Computed values

[DFT-LDA] SSe2TeZn4 (space group Amm2, No. 38): orientationally averaged effective hole mass (harmonic average) = 0.207 mₑ, Voigt–Reuss–Hill shear modulus = 30.59 GPa, isotropic Young's modulus in the Voigt–Reuss–Hill (VRH) scheme = 79.90 GPa, highest Gamma-point phonon wavenumber of the calculated cell = 295.6 cm^-1, isotropic Poisson ratio (VRH) = 0.306, longitudinal wave speed cL in a polycrystal = 4.511 km/s
[PET-OMat-S (machine-learned potential)] Ru2Cu (space group P-6m2), on the lattice of Ru2Rh: lowest zone-center optical phonon frequency (negative if imaginary) = 54.23 cm^-1
[SevenNet-l3i5 (machine-learned potential)] ordered GeS0.5Te0.5 (space group Cm, No. 8), ε_biax = +1.5% in the (100) plane, all other strains zero (remark: doubtful: it relaxed to a cell whose proportions differ from the given one's by over 8%): lowest zone-center optical phonon frequency (negative if imaginary) = 48.07 cm^-1
[r²SCAN-L] Cu2In3 (space group P-3m1, No. 164): volume per atom = 19.7 Å³ per atom
[PET-OMat-S (machine-learned potential)] CoTa2V3 (space group R-3m, No. 166): lowest zone-center optical phonon frequency (negative if imaginary) = 130.8 cm^-1
[PET-OMat-S (machine-learned potential)] BaPdCuGa (space group R3m) (remark: without LO-TO splitting): ω_max(Γ) = 195 cm^-1
[vdW-DF-C09] VPd2Zn (space group P4/mmm), on the lattice of VPd2Au: computed VBM–CBM gap = 0.00 eV
[r2SCAN meta-GGA] In5Ga2Sb5As2 (space group R3m), at 3 GPa (remark: without LO-TO splitting): ω_max(Γ) = 232 cm^-1
[HISS] AlNaTe4Zn2 (space group I-42m, No. 121): volume per atom = 31.1 Å³ per atom
[DFT (PBEsol)] AsBaNa (space group P4/nmm, No. 129) (remark: doubtful: two programs disagree under PBEsol): lattice thermal conductivity parallel to c (300 K) = 1.493 W/(m K)
[DFT (PBEsol)] HfCu4Al3 (space group P4/mmm): C33 = 190.2 GPa, C44 = 77.11 GPa, isotropic Poisson ratio (VRH) = 0.299, longitudinal wave speed cL in a polycrystal = 5.331 km/s, shear sound speed (polycrystalline) = 2.853 km/s, Debye temperature derived from elastic moduli = 395.8 K
[r2SCAN meta-GGA] GeLa4O14Si3 (space group Pm, No. 6): ΔEf = -3.30 eV/atom
[MACE-MPA-0 (machine-learned potential)] NaMnCl3 (space group R-3): volume per atom = 24.0 Å³ per atom; vs experiment: volume = 23.36 Å³/atom (diffraction)
[r2SCAN meta-GGA] O2P2S (space group P-3m1, No. 164): mass per unit volume = 2.656 g/cm^3, average nearest-neighbour interatomic distance = 1.726 Å, a-axis length = 4.517 Å, c = 4.459 Å, mean bond length between the P site and its 4 nearest neighbours = 2.449 Å
[LDA (VWN)] MoPt (space group Pmma), -0.5% uniaxial strain along [001]: mean density of states in a window of roughly ±0.2 eV centred on EF = 0.758 states/eV per atom, Fermi-surface average of vF = 3.644 10⁵ m/s
[SOGGA] Sc7Sn4Zr (space group I-42m, No. 121): ΔEf = -0.63 eV/atom
[optB86b-vdW] FePSe (space group Pmn21): mean density of states in a window of roughly ±0.2 eV centred on EF = 0.487 states/eV per atom, spin polarization around the Fermi energy = -59.98 %, largest single-site spin moment (m_max) = 0.754 μB
[DFT (PBEsol)] BiCl6CsCu2 (space group R-3, No. 148), P = 0.5 GPa (remark: without LO-TO splitting): ω_max(Γ) = 281 cm^-1
[HSE06 hybrid DFT] chalcopyrite CuGaS2 (space group I-42d), -1.5% biaxial strain in the (001) plane: computed smallest valence-to-conduction band gap at the same k-point = 2.206 eV, strain energy Es = 2.640 meV/atom, average in-plane stress (tensile positive) = -1.516 GPa; vs experiment: unstrained CuGaS2 (chalcopyrite, I-42d): band gap = 2.4 eV (300 K)
[DFT (PBEsol)] AuLaO2 (space group R-3m, No. 166) (remark: without LO-TO splitting): ω_max(Γ) = 642 cm^-1
[MACE-MPA-0+D3(BJ) (machine-learned potential)] Br2Se2Zr (space group C2/m, No. 12), biaxially strained by -2.4% in the (001) plane (remark: without LO-TO splitting): ω_max(Γ) = 282 cm^-1
[HSE06 hybrid DFT] CdMg2S2Se (space group R3m, No. 160): volume per atom = 24.7 Å³ per atom
[DFT (PBEsol)] GeHfN2O (space group I4mm, No. 107): ΔEf = -1.24 eV/atom
[r2SCAN meta-GGA] AuZnZr (space group I4mm, No. 107): mean density of states in a window of roughly ±0.2 eV centred on EF = 0.764 states/eV per atom, Fermi-surface average of vF = 4.398 10⁵ m/s, Voigt–Reuss–Hill shear modulus = 34.55 GPa, isotropic Young's modulus in the Voigt–Reuss–Hill (VRH) scheme = 95.12 GPa, C11 = 140.1 GPa, C12 = 123.7 GPa